M'-yttrium tantalate (space group P2/c), uniaxial [001] strain of -1%
functional: PET-OMAD-S (machine-learned potential)
cell volume per atom: 12.1 Å3/atom
lab value: unstrained YTaO4 (P2/c): volume 12.22 Å³/atom (diffraction)

TaMoW2CN3 (space group P3m1)
functional: PBE
cell volume per atom: 10.5 Å3/atom

manganese orthosilicate (space group Fd-3m)
functional: rigid-ion Morse (force field)
remark: not the ground state
cell volume per atom: 10.6 Å3/atom
lab value: Mn2SiO4 (Pnma): volume 11.61 Å³/atom (diffraction)

Cu2NF (space group P-4m2), at 15 GPa
functional: revPBE+D3
cell volume per atom: 10.4 Å3/atom

Rb4PF (space group P-6m2)
functional: PBE+D3(BJ)
cell volume per atom: 32.7 Å3/atom

Hf1 O6 Pb2 Zr1 (space group P4/mmm)
functional: PBE
cell volume per atom: 14.5 Å3/atom

NaYBi (space group I4/mmm)
functional: MACE-MPA-0 (machine-learned potential)
cell volume per atom: 28.9 Å3/atom

β-GaSe (space group P63/mmc)
functional: r2SCAN+D3(BJ)
cell volume per atom: 24.5 Å3/atom
lab value: volume 24.13 Å³/atom (diffraction)

As2 Bi1 Cd3 N1 (space group P-6m2), at a pressure of 1.5 GPa
functional: LDA
cell volume per atom: 24.7 Å3/atom

Al2 Mn6 Pt1 (space group P-62m), at a pressure of 15 GPa
functional: PET-OMat-S (machine-learned potential)
cell volume per atom: 11.6 Å3/atom

B4 magnesium selenide
functional: PBEsol
cell volume per atom: 26.1 Å3/atom

marcasite iron disulfide
functional: PET-MAD-S 1.6 (machine-learned potential)
cell volume per atom: 13.5 Å3/atom
lab value: volume 13.61 Å³/atom (diffraction)

rhombohedral Bi2Se3 (space group R-3m)
functional: LDA
cell volume per atom: 27.3 Å3/atom
lab value: volume 28.38 Å³/atom (diffraction)

In3AlN4 (space group Cm), -1.5% biaxial strain in the (001) plane
functional: r2SCAN
cell volume per atom: 14.0 Å3/atom

ordered W0.75Mo0.25Si2 (space group P2/m), (010) biaxial strain, ε = -3%
functional: PBEsol
cell volume per atom: 12.7 Å3/atom

C3 Si2 W1 (space group Imm2)
functional: SevenNet-l3i5 (machine-learned potential)
cell volume per atom: 11.3 Å3/atom